How well do first-principles methods describe Rb4Zr3Te16 (C2/c)?

Volume
- expt.: 35.64 Å³/atom (293 K, diffraction)
- calculated, r2SCAN+rVV10: 35.91 Å³/atom